Compound	Space group	Case	expt.	Functional	Remark	Result
antimony(III) oxychloride (SbOCl)	No. 129	-	-	HSE06	-	theoretical minimum direct energy gap 3.720 eV
InGa3Sb2As2	P3m1	-	-	LDA	doubtful: it includes the strain energy of another functional's geometry	heat of formation -0.13 eV atom⁻¹
Zr3IrCoNiAl3	No. 189	-	-	vdW-DF-C09	-	DOS near EF (about ±0.4 eV) 0.529 states/eV per atom
Ce2CN2O2	No. 164	-	-	PBEsol+SOC	-	DOS near EF (about ±0.2 eV) 1.733 states/eV per atom; maximum site-projected spin moment 0.840 μ_B; maximum absolute site-resolved orbital moment m_orb 0.752 μ_B
Ni3S4	C2/m	on the lattice of Ni3Se4	-	r2SCAN	-	DOS near EF (about ±0.2 eV) 0.686 states/eV per atom
I2Br	No. 5	-1% [100] uniaxial strain	-	GLLB-SC	-	theoretical electronic band gap 2.18 eV
PbNiBiF	No. 129	+1.5% axial strain along [001] at fixed cross-section	-	PBEsol	-	theoretical electronic band gap 0.00 eV
Cu2SnSiP4	No. 42	-	-	LDA	-	DOS near EF (about ±0.4 eV) 0.383 states/eV per atom
Pb2Sn2HgS5	No. 8	ε_biax = +1.5% in the (001) plane, all other strains zero	-	PBEsol	-	theoretical electronic band gap 0.37 eV
In2AlSe4	I-4	-	-	MS-PBEl	-	V/N 30.6 Å³ per atom
KAg3CdC6N6	P312	+1.5% biaxial strain in the (0001) plane	-	MS1	-	V/N 21.3 Å³ per atom
C10H14FeN4O12	No. 2	P = 4 GPa	C10H14FeN4O12 (P-1): a = 5.036, b = 9.626, c = 8.128 Å (292 K, X-ray diffraction, on the paper's own axes)	r2SCAN+rVV10	-	cell parameter a 4.826 Å; b-axis lattice constant 7.315 Å; length of lattice vector c 9.172 Å; density ρ 2.308 g cm⁻³; ⟨dNN⟩ 1.139 Å; minimum first-shell distance around Fe 2.001 Å
Al5N2P2Sb	I-4m2	-	-	PET-OMat-S (machine-learned potential)	-	C44 65.15 GPa; Voigt-Reuss-Hill Poisson ratio ν_VRH 0.291; longitudinal sound velocity vl (polycrystalline) 6.907 km s⁻¹; transverse sound velocity vt of the polycrystalline aggregate 3.751 km s⁻¹; Debye temperature derived from elastic moduli 481.9 K
Mg2Sc6O	No. 225	(001) in-plane biaxial strain of -2.4%	-	r2SCAN+D3(BJ)-ATM	-	DOS near EF (about ±0.2 eV) 0.968 states/eV per atom; E(ε) − E(0) 8.557 meV per atom; ⟨σ∥⟩ (tension positive) -2.915 GPa
CaS2C2O6F6	No. 148	(0001) in-plane biaxial strain of +2.4%	-	GW (G₀W₀@HSE06)	-	theoretical minimum direct energy gap 10.69 eV
YZr4O10	No. 87	-	-	PET-OMat-S (machine-learned potential)	-	V/N 11.6 Å³ per atom
KHBr2	I4/mcm	-	-	BEEF-vdW	-	electron band mass 0.38 m₀
La2In2Ge2O	No. 139	-	-	PBEsol	-	lowest zone-center optical phonon frequency (negative if imaginary) 59.09 cm-1
Ti3Ta2NbGe4	No. 38	(001) in-plane biaxial strain of +2%	-	r2SCAN	-	cell parameter a 3.567 Å; b-axis lattice constant 9.778 Å; length of lattice vector c 9.526 Å; density ρ 8.886 g cm⁻³; ⟨dNN⟩ 2.588 Å; minimum first-shell distance around Nb 2.626 Å
Na2AlH5	No. 123	-	-	PBEsol	-	static relative permittivity 10.3
SnCd4Se4Te	No. 160	ε_biax = +2.4% in the (0001) plane, all other strains zero	-	BEEF-vdW	-	DOS near EF (about ±0.2 eV) 0.141 states/eV per atom
tetrafluoromethane (CF4)	No. 36	P = 3 GPa	-	r2SCANh	-	theoretical electronic band gap 11.91 eV
GeSi7	I-42m	-	-	GW (G₀W₀@PBE)	-	theoretical electronic band gap 0.99 eV
MnNi2	Cm	-	-	PBEsol	-	heat of formation -0.08 eV atom⁻¹
VTi5C6	No. 12	(100) in-plane biaxial strain of +1.5%	-	r2SCAN	-	longest center-to-vertex distance in the C coordination polyhedron 2.195 Å; relative change in the (100) interplanar spacing -0.745 %
La2Pd4Sn3Si	No. 115	-	-	MS-PBEl	-	theoretical electronic band gap 0.00 eV
Zr2TeSe	No. 187	-	-	AM05	-	heat of formation -1.14 eV atom⁻¹
Pt2Se3	R-3m	-	-	r2SCAN+rVV10	-	density ρ 10.24 g cm⁻³; ⟨dNN⟩ 2.487 Å; cell parameter a 3.744 Å; length of lattice vector c 50.26 Å; mean distance d_avg of the 6 nearest atoms from the Pt site 2.543 Å
RbTlSc2Te4	No. 187	-	-	HSEsol	-	theoretical electronic band gap 1.10 eV
ZrCoPtAl	No. 216	-	-	r2SCAN	-	DOS near EF (about ±0.2 eV) 0.210 states/eV per atom; mean Fermi speed 4.194 10⁵ m/s; spin polarization P close to the Fermi level 62.09 %; maximum site-projected spin moment 1.734 μ_B
In3Ga2AsSb4	No. 44	-	-	r2SCAN	-	theoretical electronic band gap 0.00 eV
C54 titanium digermanide	-	+2% [100] uniaxial strain	-	r2SCAN+rVV10	-	DOS near EF (about ±0.2 eV) 0.326 states/eV per atom; E(ε) − E(0) 4.120 meV per atom; σ (uniaxial, tension positive) 4.228 GPa